Calculated properties

We ran SevenNet-0+D3(BJ) (machine-learned potential) on ZnTe [No. 181] (biaxial ε∥ = +1.2%, (11-20) plane) and found that its volume is 26 Å3/atom. As measured, unstrained ZnTe (F-43m) has a volume of 28.22 Å³/atom (diffraction).
We ran r2SCAN+D3(BJ)-ATM on Y2MgSiN4 [No. 121] and found that its heat of formation is -1.4 eV atom⁻¹.
We ran PET-OMAD-S (machine-learned potential) on RuNb2 [No. 164] and found that its bulk modulus is 212 GPa.
We ran r2SCAN-L on α-cristobalite SiO2 [P41212] (+2% uniaxial strain along [001]) and found that its strain energy is -0.144 meV/atom and its uniaxial normal stress (compression negative) is 0.963 GPa.
We ran GGA-PBEsol on Zn6SSe4Te [No. 156] and found that its lowest q = 0 optical phonon frequency ν_opt (minus sign if imaginary) is 30.15 cm⁻¹, its average lattice thermal conductivity at 300 K is 9.492 W/m-K, its lattice thermal conductivity perpendicular to the c axis at 300 K is 10.51 W/m-K and its mean phonon thermal conductivity κph at 300 K, excluding phonon-isotope scattering is 9.857 W/m-K.
When SnMnSr2O6 [No. 87] (biaxial ε∥ = -1.2%, (001) plane) is calculated with PET-OMat-S (machine-learned potential), the volume is 12 Å3/atom.
We ran DFT-LDA on In4NP2As [No. 160] and found that its density of electronic states g(E) within roughly 0.2 eV on either side of the Fermi level is 0.085 states/eV per atom.
We ran r²SCAN on Pt2Mo [No. 71] (biaxial ε∥ = -1.6%, (100) plane) and found that its lowest q = 0 optical phonon frequency ν_opt (minus sign if imaginary) is 113.9 cm⁻¹.
When Hf2ZrIn9 [Fmmm] is calculated with GGA-PBEsol, the volume is 22 Å3/atom.
When NaK2OI [No. 123] is calculated with rSCAN (remark: doubtful: it includes the strain energy of another functional's geometry), the heat of formation is -1.5 eV atom⁻¹.
When AgRbC2 [No. 123] is calculated with DFT-LDA, the volume is 25 Å3/atom.
We ran MS2 on Al3Ir2Fe [No. 123] (remark: doubtful: it includes the strain energy of another functional's geometry) and found that its heat of formation is -0.8 eV atom⁻¹.
We ran MACE-MPA-0 (machine-learned potential) on Hg4S2SeTe [No. 8] and found that its Hill shear modulus is 12.37 GPa, its polycrystalline Young's modulus (Hill) is 33.63 GPa, its isotropic Poisson ratio (VRH) is 0.359, its longitudinal acoustic velocity (polycrystalline average) is 2.778 km s⁻¹, its polycrystalline transverse sound velocity is 1.303 km s⁻¹ and its θD from the mean sound velocity is 139.7 K.
When Li2Se [No. 43] is calculated with r²SCAN, the computed E_gap is 3.4 eV.
We ran WC on Al6WTaTi4 [No. 12] (remark: doubtful: it includes the strain energy of another functional's geometry) and found that its heat of formation is -0.3 eV atom⁻¹.
We ran HSE on MgYAuGa [F-43m] and found that its heat of formation is -0.7 eV atom⁻¹.
When Al4GaN5 [No. 82] (P = 10 GPa) is calculated with HSE, the computed E_gap is 4.7 eV.
When GaNi2Hf3 [No. 123] is calculated with r²SCAN, the volume is 17 Å3/atom.
We ran SCAN+rVV10 on Mg4STe3 [No. 31] and found that its heat of formation is -1.1 eV atom⁻¹.
We ran GGA-PBEsol on SnSi3 [No. 164] (lattice parameters set to GeSi3 values) and found that its density of electronic states g(E) within roughly 0.2 eV on either side of the Fermi level is 0.142 states/eV per atom.
We ran MACE-MPA-0 (machine-learned potential) on CuCr2MnN [No. 123] and found that its heat of formation is -0.2 eV atom⁻¹.
We ran GGA-PBEsol on CdHgSe2 [No. 26] (remark: without LO-TO splitting) and found that its maximum zone-center phonon frequency (no LO-TO splitting) is 188 cm⁻¹.
When ZnN2F2 [C2/m] (at 1 GPa) is calculated with vdW-DF2, the computed E_gap is 4.5 eV.
When AlGaIn2O6 [No. 187] (biaxial ε∥ = +1.6%, (0001) plane) is calculated with r²SCAN, the strain energy is 5.684 meV/atom and the ⟨σ∥⟩ (tension positive) is 4.962 GPa.